Simulation summary

| formula | symmetry | case | expt. | functional | mean atomic volume [Å^3/atom] |
|---|---|---|---|---|---|
| orthorhombic CuSi2P3 | Imm2 | at 3 GPa | - | PET-OMAD-S (machine-learned potential) | 17 |
| cubic Ca-Y-Cu-Ag compound CaYCuAg | F-43m | - | - | TPSS | 23 |
| triclinic In-Sn compound InSn | P-1 | - | - | mBEEF | 26 |
| trigonal Ba3HfZrSnO9 | P3m1 | - | - | DFT (r2SCAN) | 14 |
| trigonal indium gallium aluminum phosphide (In2GaAl3P6) | P31m | - | - | r²SCANh | 22 |
| orthorhombic ordered In0.25Al0.5Ga0.25P0.75As0.25 | Amm2 | - | - | MACE-MPA-0+D3(BJ) (machine-learned potential) | 22 |
| orthorhombic LaScO3 | - | - | volume = 13.31 Å³/atom (diffraction) | r²SCAN+SOC | 13 |
| Sc2Ag3 | I4/mmm | - | - | DFT (r2SCAN) | 19 |
| orthorhombic potassium palladium sulfide (K2PdS2) | Immm | - | - | B3PW91 | 25 |
| trigonal CsNbTeO6 | P312 | - | - | DFT (r2SCAN) | 18 |
| orthorhombic ordered Mo0.5W0.5N2 | Pmm2 | - | - | hybrid DFT (HSE06) | 9 |
| rhombohedral ordered CdS0.2Se0.6Te0.2 | R3m | - | - | DFT (r2SCAN) | 23 |